Computed values

Bi6Cu3S10I (space group No. 62) by r2SCAN+rVV10 → cohesive energy 3.40 eV per atom
BN (space group No. 216) by HSE06+D3 (remark: of the electrons alone, at long wavelengths) → refractive index 2.09, birefringence 0.000 [expt.: refractive index 2.117 (cubic (zincblende), at 589 nm, 300 K); BN (hexagonal layered (hBN), P63/mmc): size of the birefringence 0.9 (single crystal, at 250 nm, optically negative, imaging spectroscopic ellipsometry)]
mullite-type Bi2Fe4O9 by PBE+D3 (remark: D3 may have made this false) → lattice constant a 7.928 Å, lattice constant b 8.513 Å, lattice constant c 6.014 Å [expt.: a = 7.976, b = 8.444, c = 6.006 Å (orthorhombic Pbam, 300 K, neutron powder diffraction, on the paper's own axes)]
TiRh3 (space group No. 221) by rVV10 → volume 14.6 Å³ per atom [expt.: volume 13.96 Å³/atom (diffraction)]
hexagonal HoMnO3 (space group No. 185) by r2SCAN+D3 → isotropic shear modulus 79.6 GPa, isotropic Young's modulus 208 GPa, isotropic Poisson's ratio 0.304, elastic constant C11 240 GPa, elastic constant C12 121 GPa, elastic constant C13 138 GPa
CsNO3 (space group No. 144) by r2SCAN+D3 → lattice constant a 10.806 Å, lattice constant c 7.656 Å [expt.: a = 10.95, c = 7.716 Å (II (trigonal), 298 K)]
Nb2CAs MAX phase (space group No. 194) by BEEF-vdW → energy of formation -0.62 eV per atom
NaIn(TeO3)2 (space group No. 61) by rVV10 → energy of formation -1.45 eV per atom
BaCu2GeS4 (space group No. 152) by rev-vdW-DF2 → energy of formation -0.89 eV per atom
cubic EuF2 by r2SCAN+D4 → elastic constant C33 126 GPa, elastic constant C44 31.6 GPa, elastic constant C66 31.6 GPa [expt.: C44 31.7 GPa (fluorite, single crystal, 77 K, ultrasonic)]
RbCuZrS3 (space group Cmcm) by rVV10 → volume 22.8 Å³ per atom
cubic ScF3 by PBEsol → energy of formation -3.97 eV per atom [expt.: formation enthalpy -1629.2 kJ/mol (298 K)]
Lu (space group No. 194) by BLYP → net moment 0.00 μB per atom
HgIn2Te4 (space group I-42m), on the r2SCAN+rVV10 structure by DD-RSH-CAM with spin-orbit coupling → calculated least direct gap 1.07 eV [expt.: band gap 0.9 eV (defect stannite, single crystal, 300 K, direct, E perpendicular to c, electroreflectance)]
β-Ag2Te by PBE0 → lattice constant a 8.053 Å, lattice constant b 4.506 Å, lattice constant c 9.065 Å, cell angle β 121.77 degrees [expt.: a = 8.162, b = 4.467, c = 8.973 Å (monoclinic beta phase, P21/c setting, on the paper's own axes)]
K3CdB5O10 (space group No. 14), based on the r2SCAN crystal structure by r2SCAN with independent particles and HSE06's gap, where absorption reaches 1 per μm (remark: by direct transitions alone, 0.27 eV above the indirect gap) → calculated optical gap 5.94 eV